Computed values

We ran LDA on Ge₇SiC₈ (space group R3m) (at 0.5 GPa) and found that its calculated VBM–CBM gap is 0.00 eV.
We ran HSE06 on β-gallium sesquiselenide (+0.5% uniaxial strain along [010]) and found that its mean atomic volume is 25.4 Å³ per atom. In the lab, unstrained Ga2Se3 (Cc) shows a volume of 24.56 Å³/atom (diffraction).
When Fe₇Sn₇F₃₄ (space group C2/m) is calculated with PBEsol (remark: not the ground state), the net magnetic moment μ is 0.71 μB/atom.
We ran PBEsol on FeNi₉Zn₂ (space group P4/mmm) (-2% biaxial strain in the (001) plane) and found that its ε_zz (z normal to the (001) plane) is 2.438 %.
When HfZrSi₂C₄ (space group P3m1) is calculated with RPA@r2SCAN, the formation energy is -0.12 eV atom⁻¹.
When Zr3Ti3C2N4 (space group Pmm2) (+1.2% uniaxial strain along [010]) is calculated with r2SCAN, the mean atomic volume is 11.2 Å³ per atom.
When PbGeAs₂ (space group I4̄2d) (at 2 GPa) is calculated with r2SCAN (remark: doubtful: the gap is so narrow that the bands may be crossed or inverted), the calculated direct band gap is 0.042 eV.
We ran r2SCAN on PtAg₃ (space group I4/mmm) and found that its formation energy is -0.01 eV atom⁻¹.
We ran LAK on hexagonal zirconium ruthenium phosphide (+1% biaxial strain in the (11-20) plane) (remark: doubtful: the average over energy may be far from the value at the Fermi level itself, and can even change the other way) and found that its density of states within about 0.2 eV of the Fermi energy is 0.587 states/eV per atom.
When BaTeF₆ (space group C2) is calculated with PBEsol, the mean atomic volume is 16.8 Å³ per atom. In the lab, BaTeF6 (Fdd2) shows a volume of 16.11 Å³/atom (diffraction).
We ran EAM (force field) on CoCu₆ (space group R3̄m) and found that its mean atomic volume is 11.7 Å³ per atom.
When Ta₄VC₄ (space group I4/m) is calculated with PBEsol, the density of states within about 0.2 eV of the Fermi energy is 0.390 states/eV per atom.
We ran HLE17 on PdNi5 (space group P-62m) and found that its density of states within about 0.2 eV of the Fermi energy is 1.532 states/eV per atom, its spin polarization near E_F is -84.08 % and its largest on-site spin moment is 0.656 μB.
We ran PBEsol on Sr₄Hg₅La (space group P4/mmm) and found that its elastic stiffness constant C33 is 60.36 GPa, its elastic stiffness constant C44 is 23.31 GPa, its isotropic Poisson ratio (VRH) is 0.271, its longitudinal sound speed in the polycrystalline material is 2.779 km s⁻¹, its shear sound speed (polycrystalline) is 1.559 km s⁻¹ and its θ_D^el is 166.8 K.
When Hf₃Te₂ (space group I4/mmm) (+1.2% biaxial strain in the (001) plane) is calculated with HSE06+D3(BJ), the calculated VBM–CBM gap is 0.00 eV.
When InMoN₂ (space group R3̄m) is calculated with r2SCAN, the mean atomic volume is 13.2 Å³ per atom.
We ran HSE06+D3 on C₆H₆S₄ (space group P2₁) and found that its crystal density is 1.575 g cm⁻³, its average distance from each atom to its closest neighbor is 1.299 angstrom, its lattice constant a is 6.426 angstrom, its cell length b is 9.014 angstrom, its c-axis lattice parameter is 7.684 angstrom and its ∠(a, c) of the conventional cell is 102.2 °.
We ran HSE06 on SrPbCuO₂F₂ (space group Cmcm) and found that its formation energy is -2.01 eV atom⁻¹.
We ran r2SCAN on FeAl (iron monoaluminide) (space group Pm3̄m) and found that its mean atomic volume is 11.6 Å³ per atom. In the lab, it shows a volume of 12.32 Å³/atom (diffraction).
We ran PBEsol+D3(BJ) on Cs4CdZnSn2 (space group C2/m) (remark: doubtful: it includes the strain energy of another functional's geometry) and found that its formation energy is -0.19 eV atom⁻¹.
When NaMnSb₂ (space group P4/nmm) is calculated with PBEsol+DMFT, the largest long-lived d-shell local moment in the paramagnetic state is 4.529 μB and the maximum instantaneous local moment of a d shell is 4.589 μB.
When Mg₂GeSn₃O₆ (space group Cm) is calculated with PBEsol, the m_e* is 0.50 m0.
We ran PET-OMAD-S (machine-learned potential) on Ga₂Al₂N₃Sb (space group Cm) and found that its incompressibility is 85 GPa.
When V₄Cr (space group R3̄m) (-3% uniaxial strain along [0001]) is calculated with PBEsol, the mean atomic volume is 12.6 Å³ per atom.
We ran DD-PBE0 on C4H3BrN2 (space group P21/c) (at 4 GPa) and found that its calculated VBM–CBM gap is 5.16 eV.
When Ti₄W₅ (space group I4/mmm) (+1.2% uniaxial strain along [100]) is calculated with PBEsol, the density of states within about 0.2 eV of the Fermi energy is 1.250 states/eV per atom, the strain energy is 1.294 meV per atom and the stress along the uniaxial loading direction (positive for tension) is 2.262 GPa.
When Cr5W2 (space group I4/mmm) (on the lattice of Nb5W2) is calculated with PBEsol, the density of states within about 0.2 eV of the Fermi energy is 1.042 states/eV per atom.
We ran PET-OMAD-S (machine-learned potential) on LiAlSe2 (space group I-42d) (-2.4% uniaxial strain along [100], other dimensions held) and found that its strain energy is 2.263 meV per atom and its stress along the uniaxial loading direction (positive for tension) is -1.338 GPa.
We ran r2SCAN on Ti₃NbSi₂ (space group Cmcm) and found that its lattice constant a is 4.977 angstrom, its cell length b is 8.690 angstrom, its c-axis lattice parameter is 8.669 angstrom, its crystal density is 5.185 g cm⁻³ and its average distance from each atom to its closest neighbor is 2.576 angstrom.
We ran HSE06 on Ca4SbBr5 (space group C2/m) (+3% uniaxial strain along [010], other dimensions held) (remark: doubtful) and found that its harmonic average of the effective mass of holes over crystal directions is 0.625 m0.
When C11b Cr₂Al (space group I4/mmm) (+2% uniaxial strain along [100]) is calculated with WC, the calculated VBM–CBM gap is 0.00 eV.
We ran LDA on Ti₄N₃ (space group I4/mmm) and found that its formation energy is -2.15 eV atom⁻¹.